- rutile GeO2: RPBE calculated largest energy gap near the Fermi level 1.756 eV, calculated highest occupied to lowest unoccupied eigenvalue gap 1.756 eV; vs measured: band gap = 4.6 eV (rutile)
- bixbyite In2O3, cerium on the indium site (site 2 of 2), 1 in 16: r2SCAN0+D4 (remark: doubtful: the moment doesn't fit the electron count, so bands are partly filled on this k-mesh) calculated largest energy gap near the Fermi level 3.239 eV, calculated highest occupied to lowest unoccupied eigenvalue gap 0.000 eV, total spin moment per cell 0.750 μ_B, maximum local spin moment 0.697 μ_B; vs measured: undoped In2O3 (Ia-3): band gap = 2.7 eV
- Mo2S3Se [P3m1], neutral S interstitial, 24-atom cell: PBEsol calculated largest energy gap near the Fermi level 0.277 eV, calculated highest occupied to lowest unoccupied eigenvalue gap 0.277 eV; vs measured: Mo2S3Se (alloy, P63/mmc): optical gap = 1.79 eV (1 layer, photoluminescence)
- stishovite (SiO2) [P42/mnm], Al substituting for Si, 12.5% Al: PBEsol calculated largest energy gap near the Fermi level 4.977 eV, calculated highest occupied to lowest unoccupied eigenvalue gap 0.000 eV; vs measured: undoped SiO2 (P42/mnm): optical gap = 8.75 eV (single crystal, 290 K, optical absorption threshold)
- monoclinic ordered Ge0.5Si0.5O2 [C2]: HSE06 calculated largest energy gap near the Fermi level 6.019 eV, calculated highest occupied to lowest unoccupied eigenvalue gap 6.019 eV
- zinc-blende AlAs [F-43m], neutral Al-on-As antisite, 32-atom cell: PBE calculated largest energy gap near the Fermi level 0.550 eV, calculated highest occupied to lowest unoccupied eigenvalue gap 0.000 eV; vs measured: undoped AlAs (F-43m): band gap = 2.16 eV
- tetragonal Th2SiGeO8 [I-4m2]: HSE06+D3(BJ) calculated largest energy gap near the Fermi level 6.290 eV, calculated highest occupied to lowest unoccupied eigenvalue gap 6.290 eV
- HfS2, 2D sheet: LDA calculated largest energy gap near the Fermi level 1.151 eV, calculated highest occupied to lowest unoccupied eigenvalue gap 1.151 eV
- rhombohedral GaBP2 [R3m], silicon on the boron site, under +1% of biaxial strain in the (0001) plane ({111} on the underlying cubic axes), 14.3% Si: SCAN (remark: doubtful: the k-points may have missed a band edge, or a crossing of bands) calculated largest energy gap near the Fermi level 0.839 eV
- CuPt-ordered Ga0.5Al0.5As [R3m], indium on the gallium site, 1 in 7: HSE06@PBE calculated largest energy gap near the Fermi level 1.519 eV, calculated highest occupied to lowest unoccupied eigenvalue gap 1.519 eV
- orthorhombic Ti2N2O [Cmc21]: HSE06 calculated largest energy gap near the Fermi level 3.228 eV, calculated highest occupied to lowest unoccupied eigenvalue gap 3.228 eV
- Ta3VO10 [Amm2]: PBEsol calculated largest energy gap near the Fermi level 1.973 eV, calculated highest occupied to lowest unoccupied eigenvalue gap 1.973 eV